First-principles data

HfTaNb2N4 in P3m1, P3m1-ordered, unlike-pair fraction 10% by DFT-PBE (remark: doubtful: the average over energy may be far from the value at the Fermi level itself, and can even change the other way) → electronic density of states near the Fermi level (within about 0.4 eV) 0.260 states/eV per atom
WSeTe, two-dimensional crystal, isotropic in-plane strain of +1.2% by DFT (LDA) → elastic strain energy 3.542 meV per atom, avg. in-plane σ2D (tension > 0) 1.571 N/m
TiWO5 in Pmm2 by DFT (LDA) (remark: doubtful: it includes the strain energy of another functional's geometry) → enthalpy of formation -2.73 eV/atom
MoTiS4 in P-4m2 by PET-OMat-S (machine-learned potential) → enthalpy of formation -0.55 eV/atom
CdMg3O4 in Pm by DFT-PBEsol → computed minimum direct band gap 1.711 eV
SnSi5Ge6 in C2, biaxially strained by -2% in the (010) plane by DFT-PBEsol → longest Si bond length in the first coordination shell 2.414 Å, strain perpendicular to the (010) plane 1.560 %
alpha-MnTe in P63/mmc, biaxially strained by -2% in the (0001) plane by DFT-PBE → maximum spin magnetic moment on a single atom 4.089 μB, elastic strain energy 4.997 meV per atom, average in-plane stress (tensile positive) -1.641 GPa, average band velocity magnitude at EF 3.303 10⁵ m/s; vs expt.: unstrained MnTe (NiAs type, P63/mmc): ordered moment = 5 μB (for Mn)
Li2PtOsO6 in R-3, (0001)-plane biaxial strain: -3%, cell clamped out of plane by DFT-PBE → computed band gap 0.00 eV
ZrSSe in P-6m2 by optB88-vdW → V/N 24.3 Å3/atom
rock-salt ZrC in Fm-3m, at 5 GPa by DFT (LDA) (remark: without LO-TO splitting) → highest phonon wavenumber at q = 0 (without LO–TO splitting) 466 cm⁻¹; vs expt.: ZrC (Fm-3m) at ambient pressure: zone-centre TO phonon = 13 THz (zone-centre optical mode, TO and LO not distinguished)
Cu3Au-type PdCu3, Pm-3m starting model by DFT-r2SCAN (remark: doubtful: it includes the strain energy of another functional's geometry) → enthalpy of formation -0.10 eV/atom
CrOsO5 in C2/c by DFT-r2SCAN → maximum spin magnetic moment on a single atom 1.680 μB
TaTiSi2 in R-3m, biaxially strained by -2% in the (0001) plane by DFT-PBEsol → length of lattice vector a 3.500 Å, unit-cell edge length c 18.25 Å, density 7.334 g/cm³, average nearest-neighbor distance ⟨dNN⟩ 2.518 Å, d_min(Ti–first shell) 2.507 Å, longest Ti bond length in the first coordination shell 2.507 Å
ScTaO4 in P-4m2, pressurized to 3 GPa by MACE-MPA-0 (machine-learned potential) → V/N 10.6 Å3/atom
La5CoSb3 in P63/mcm by DFT-PBE → length of lattice vector a 9.562 Å, unit-cell edge length c 6.839 Å
rock-salt RbCl in Fm-3m by DFT-r2SCAN → V/N 36.1 Å3/atom; vs expt.: volume = 35.63 Å³/atom (diffraction)
L12 Cu3Au in Pm-3m by PET-OMat-S (machine-learned potential) → bulk modulus K 141 GPa; vs expt.: bulk modulus = 152 GPa
PbCO4 in P4/nbm by DFT (LDA) → enthalpy of formation -1.01 eV/atom
CaCH2O3Cl in C2/m, -1.5% biaxial strain in the (001) plane by HSE06@PBE → computed minimum direct band gap 5.227 eV
wurtzite InSb by DFT-PBEsol → polycrystalline shear wave velocity 1.881 km s⁻¹, Debye temperature (elastic) 191.8 K; vs expt.: InSb (F-43m): transverse speed of sound = 1.91 km/s (293 K), Debye temperature = 202 K
InAlAsSb in P3m1 by DFT-PBE → V/N 29.5 Å3/atom
Ca2PtZn in Amm2 by LAK → electronic density of states near the Fermi level (within about 0.2 eV) 0.515 states/eV per atom, average band velocity magnitude at EF 5.201 10⁵ m/s
Pt2SSe3 in P2/m by GFN1-xTB (tight binding) (remark: doubtful: this method may have relaxed the cell to another structure than the given one) → electronic density of states near the Fermi level (within about 0.4 eV) 0.237 states/eV per atom, ΔE relative to the P21/m configuration 64.59 meV per atom
NiCd3 in Pm-3m, using the PdCd3 cell parameters by DFT-r2SCAN → bulk modulus K 68 GPa
Mg3ZnS4 in P-6m2 by DFT-PBEsol (remark: without LO-TO splitting) → highest phonon wavenumber at q = 0 (without LO–TO splitting) 361 cm⁻¹
Sr3Hf2SnO9 in P-3m1, biaxially strained by +1.6% in the (0001) plane by HSE06@PBE → computed band gap 5.83 eV
Ga2SeS in P3m1 by PET-MAD-S 1.6+D3(BJ) (machine-learned potential) → V/N 22.9 Å3/atom
TaAlW5Mo in R3m by LAK → electronic density of states near the Fermi level (within about 0.2 eV) 0.593 states/eV per atom
B-Ta2O5 by PBEsol+U → V/N 11.9 Å3/atom; vs expt.: Ta2O5 (Pmmm): volume = 12.73 Å³/atom (diffraction)
NbWSi in P-62m by DFT-PBEsol → V/N 15.2 Å3/atom
Hf2ZrVO8 in C2/m by DFT-PBEsol → maximum spin magnetic moment on a single atom 1.054 μB
AuLi in P63/mmc by DFT-PBE → lowest zone-centre optic mode frequency (negative when imaginary) 76.47 cm⁻¹